Compound, Symmetry, Case, Method, Remark, Result, experiment
monoclinic In2GaAlO6, "Cm, no. 8", (001) in-plane biaxial strain of +2%, PBE, -, V/N 12.6 Å³ per atom, -
orthorhombic Li2CuAlN2, "Pmn2_1, no. 31", -, PET-MAD-S 1.6 (machine-learned potential), -, V/N 9.3 Å³ per atom, -
trigonal CdMnTe2, "P-3m1, no. 164", -, r²SCAN, -, "near-Fermi-level density of states (DOS, window half-width ≈ 0.2 eV) 0.075 states/eV per atom; spin polarization near the Fermi level 89.58 %; maximum site-projected spin moment 4.313 Bohr magnetons", -
monoclinic In4GaSb5, "Cm, no. 8", (001) in-plane biaxial strain of +1.2%, SevenNet-l3i5 (machine-learned potential), -, energy relative to the unstrained structure 1.577 meV/atom; direction-averaged in-plane stress σip (positive for tension) 0.597 GPa, -
trigonal TiO2, "P3_121, no. 152", (0001) in-plane biaxial strain of +1%, GFN1-xTB (tight binding), -, V/N 17.2 Å³ per atom, unstrained TiO2 (P42/mnm): volume = 10.41 Å³/atom (diffraction)
Y4Sc3InN8, P2/m, +2% uniaxial strain along [001], PBEsol, -, hole effective mass (harmonic mean over directions) 0.426 m_0; energy relative to the unstrained structure 5.076 meV/atom; uniaxial stress (tension positive) 6.496 GPa, -
orthorhombic HFeSe2, "Pnnm, no. 58", -, PET-OMat-S (machine-learned potential), -, minimum optical phonon frequency ω_min at the Γ point (imaginary modes negative) 134.9 cm-1, -
tetragonal SrZrO3, "I4/mcm, no. 140", in the SrTiO3 lattice, MACE-MPA-0 (machine-learned potential), -, minimum optical phonon frequency ω_min at the Γ point (imaginary modes negative) -149.4 cm-1, -
WPt, Pmma, -, r²SCAN, -, cell parameter a 4.491 Å; lattice constant b 2.742 Å; c-axis length 4.974 Å; ρ_calc 20.55 g/cc; average distance from each atom to its closest neighbor 2.742 Å; smallest first-neighbour distance of platinum 2.742 Å, -
monoclinic Co3NiC2, "Pm, no. 6", "(001) biaxial strain, ε∥ = +2.4%, ε⊥ = 0", SCAN, -, "near-Fermi-level density of states (DOS, window half-width ≈ 0.2 eV) 0.607 states/eV per atom", -
simple cubic Ge, "Pm-3m, no. 221", -, WC, -, bulk modulus B 73 GPa, Ge (Fd-3m): bulk modulus = 77.2 GPa
tetragonal NbWO4, "I-4m2, no. 119", -, PBEsol, -, "near-Fermi-level density of states (DOS, window half-width ≈ 0.2 eV) 0.223 states/eV per atom", -
NbWCo6, P-6m2, -, MACE-MPA-0 (machine-learned potential), -, arithmetic mean of the Voigt and Reuss shear moduli 111.8 GPa; Young's modulus (Voigt–Reuss–Hill average) 291.8 GPa; elastic tensor component C11 418.5 GPa; elastic tensor component C12 169.7 GPa; elastic tensor component C13 154.7 GPa; elastic tensor component C33 448.9 GPa, -
hexagonal IrCu, "P-6m2, no. 187", -, LDA, -, minimum optical phonon frequency ω_min at the Γ point (imaginary modes negative) 108.8 cm-1, -
MnNiCl4, P4/nbm, -, vdW-DF2, -, magnetic moment 0.50 Bohr magnetons per atom, -
orthorhombic Ga8PAs6Sb, "Pmm2, no. 25", (001) in-plane biaxial strain of -2%, GFN1-xTB (tight binding), -, V/N 24.0 Å³ per atom, -
tetragonal SrPd2As2, "I4/mmm, no. 139", (001) in-plane biaxial strain of +2%, PBEsol, -, V/N 19.9 Å³ per atom, -
rock salt CaO, -, -, r²SCAN, -, melting temperature 2960 K, "melting point = 3223 K (single crystal, solar furnace)"
cubic BaZrPt4, "F-43m, no. 216", -, PBEsol, -, cell parameter a 7.674 Å; ρ_calc 14.83 g/cc; average distance from each atom to its closest neighbor 2.864 Å, -
MoRe, Cmmm, -, PET-OMAD-S (machine-learned potential), -, energy relative to the Cmm2 phase -20.30 meV/atom, -
rhombohedral Cs2LiGaCl6, "R-3m, no. 166", -, PBEsol, -, theoretical Eg (direct) 3.057 eV, -
triclinic Na2Li3Fe5O10, "P-1, no. 2", -, PBE+U, -, V/N 10.1 Å³ per atom, -
orthorhombic Fe3Pt3Pd2Ni4, "Pmm2, no. 25", sheared by +1.12% between the [010] and [100] axes, PBE, -, "near-Fermi-level density of states (DOS, window half-width ≈ 0.4 eV) 0.972 states/eV per atom; spin polarization near the Fermi level -52.07 %; maximum site-projected spin moment 3.154 Bohr magnetons; energy relative to the unstrained structure 0.580 meV/atom; τ 1.247 GPa", -
hexagonal Ru5Ir, "P-6m2, no. 187", -, PBEsol, -, V/N 13.4 Å³ per atom, -
AlBSb2, -, sheet, LDA, -, electron affinity 4.10 eV, -
ZrSn3S8, -, "sheet, -0.75% in-plane uniaxial strain perpendicular to the shortest lattice vector", PBE, -, me* 0.36 m_0, -
VMoN2, P-3m1, +1.5% biaxial strain in the (0001) plane, CHGNet 0.3.0 (machine-learned potential), -, V/N 9.5 Å³ per atom, -
Ni4TiSiO8, F-43m, -, r²SCAN, doubtful, me* 3.55 m_0, -
monoclinic Pb3Si5, "Cm, no. 8", -, PBEsol, -, ρ_calc 6.444 g/cc; average distance from each atom to its closest neighbor 2.521 Å; cell parameter a 16.06 Å; lattice constant b 3.815 Å; c-axis length 6.426 Å; lattice parameter β (conventional cell) 93.98 °, -
tetragonal BaSrAl7Ge, "P4mm, no. 99", -, PBEsol, -, "near-Fermi-level density of states (DOS, window half-width ≈ 0.2 eV) 0.354 states/eV per atom", -
LaLuTa2O8, C2, -1.2% biaxial strain in the (100) plane, MACE-MPA-0 (machine-learned potential), -, V/N 12.8 Å³ per atom, -
rhombohedral CdZn4SSe4, "R3m, no. 160", -, PET-OMAD-S (machine-learned potential), -, elastic tensor component C44 22.02 GPa; Poisson's ratio νH in the Hill approximation 0.320; vL (polycrystal) 4.252 km/s; S-wave velocity of the polycrystalline material 2.189 km/s; Debye temperature from elastic constants 257.4 K, -